lanthanum dititanate pyrochlore, Sn dopant on a Ti site, 1 of 8 replaced / r2SCAN / substitution energy 4.30 eV
ordered Na0.75Li1.25O [P-43m] / mBJ / electron effective mass 0.64 m_e
monoclinic chromium(III) chloride, nanosheet, thickness of 2 layers / rev-vdW-DF2 / ionization potential 6.72 eV
rock-salt KCl [Fm-3m], (001) surface, 12.4 Å film / PBE+D3(BJ) / electron affinity 1.17 eV [observed: KCl (Fm-3m): electron affinity = 0.6 eV (published photoelectric threshold minus luminescence-excitation gap)]